crystal  space group  functional  remark  volume [Å3/atom]  measured
tin lead mercury selenide (Sn₃PbHgSe₅)  Cm, No. 8  PBEsol  doubtful: the cells may differ in a second way, such as a distortion that only some of them made, so their differences needn't come from the stated change  26.1  -
tetragonal GeS₂  I4̄2d, No. 122  r²SCANh  -  23.9  volume = 22.88 Å³/atom (diffraction)
PbCdSn₂SeS₃  Cm, No. 8  PBEsol  -  24.0  -
manganese cobalt boride (MnCo₃B₂)  Fmm2, No. 42  PBEsol  -  8.6  -
Zr2RhCo  Cmcm  r2SCAN  -  17.2  -
CaRhN  P4/mmm  r2SCAN  -  16.1  -
UWC2  Pnma  MACE-MPA-0 (machine-learned potential)  -  12.7  -
Ni-Sn compound NiSn₄  Ccce, No. 68  PET-OMat-S (machine-learned potential)  -  23.4  -
magnesium zinc oxide (MgZnO₂)  P3m1, No. 156  HSE06  -  11.9  -
Ti2Nb2CN3  P4/mmm  r²SCAN+D3(BJ)  -  10.2  -
thallium zirconium selenide (Tl₂ZrSe₃)  P2₁/m, No. 11  PET-OMAD-S (machine-learned potential)  -  27.1  -
UAsS  I4/mmm, No. 139  LDA  -  18.6  UAsS (P4/nmm): volume = 20.18 Å³/atom (diffraction)